Calculated properties

MoSSe [P-6m2], +1% uniaxial strain along [0001], other dimensions held
functional: r2SCAN+rVV10
calculated band gap: 0.8 eV
experiment: MoSSe (P3m1): optical gap = 1.68 eV (film, 1 layer, photoluminescence)